DFT results

TaSiC2 [P63mc, No. 186], (10-10) slab, 13.9 Å thin film by PBE -> electronic density of states near the Fermi level (within about 0.2 eV) 0.318 states/eV per atom
SnGeSi2O8 [P1, No. 1] by PBE -> density 2.944 g/cm^3, mean nearest-neighbor separation 1.679 angstrom, lattice parameter a 5.353 angstrom, lattice parameter b 5.574 angstrom, c-axis length 7.327 angstrom, Ge–neighbour distance averaged over the 4 closest atoms 1.757 angstrom
Ag5O6I [R-3c], Cu substituting for Ag (9-fold site), 1 in 10 by MACE-MPA-0 (machine-learned potential) -> energy of substitution 0.04 eV
hexagonal close-packed Zr by PBEsol -> volume 22.4 Å3/atom; vs experimental value: volume 23.28 Å³/atom (diffraction)
Ge3C [P-6m2, No. 187], (11-20) slab, 9.0 Å thin film by PBEsol -> mean nearest-neighbor separation 2.094 angstrom, geometric slab thickness excluding atomic radii 8.832 angstrom, min. internuclear distance 1.354 angstrom
FeCoPt2 [Pmmm, No. 47], (110) slab, 4.3 Å thin film by MACE-MPA-0 (machine-learned potential) -> surface energy γ 1.70 J m⁻²
C14 ZrAl2 [P63/mmc, No. 194], (10-10) slab, 4.6 Å thin film by PBE -> electronic density of states near the Fermi level (within about 0.2 eV) 0.858 states/eV per atom
Cd3S2Se [I-4m2, No. 119] by HSE06 -> computed bandgap energy 1.78 eV